Calculated properties

Task: estimate the MACE-MPA-0 (machine-learned potential) result for PbRu2NbO6 (space group P4/mmm).
Answer: V/N 12.1 Å³ per atom

Q: What does SCAN give for orthorhombic VTiHf₂N₄ (space group Cmmm) (+2% isotropic strain within the (001) plane) (remark: doubtful)?
A: The V/N is 10.9 Å³ per atom.

Q: What does GGA-PBE give for trigonal Al₃CuNi (space group P3̄m1)?
A: The V/N is 14.4 Å³ per atom.

Q: What does GGA-PBE give for rhombohedral TiKS₂ (space group R3̄m)?
A: The V/N is 21.1 Å³ per atom.

Task: estimate the LDA result for rock-salt zirconium nitride.
Answer: V/N 11.6 Å³ per atom
In the lab, it shows a volume of 11.99 Å³/atom (diffraction).

Task: estimate the MACE-MPA-0 (machine-learned potential) result for LiNbO3-type manganese titanate (-1.5% isotropic strain within the (0001) plane).
Answer: V/N 11.3 Å³ per atom
In the lab, unstrained MnTiO3 (R-3) shows a volume of 10.89 Å³/atom (diffraction).

Task: estimate the PET-OMat-S (machine-learned potential) result for monoclinic ZnMn₂S₃ (space group C2/m) (chemically ordered, C2/m) (remark: not the ground state).
Answer: V/N 17.2 Å³ per atom

Q: What does LDA give for tetragonal rutile tin dioxide?
A: The V/N is 12.2 Å³ per atom.
As measured, it has a volume of 11.91 Å³/atom (diffraction).

Q: What does MACE-MPA-0 (machine-learned potential) give for Ir (iridium) (at 8 GPa)?
A: The V/N is 14.1 Å³ per atom.
In the lab, Ir (Fm-3m) at ambient pressure shows a volume of 14.15 Å³/atom (diffraction).

Q: What does rev-vdW-DF2 give for tellurium-I?
A: The V/N is 33.5 Å³ per atom.
Experimentally, it has a volume of 33.99 Å³/atom (diffraction).

Q: What does rev-vdW-DF2 give for 2H-germanium?
A: The V/N is 24.2 Å³ per atom.
In the lab, Ge (Fd-3m) shows a volume of 22.64 Å³/atom (298 K, diffraction).

Q: What does r²SCAN give for Cu2Si (space group P63/mmc) (at 6 GPa)?
A: The V/N is 11.8 Å³ per atom.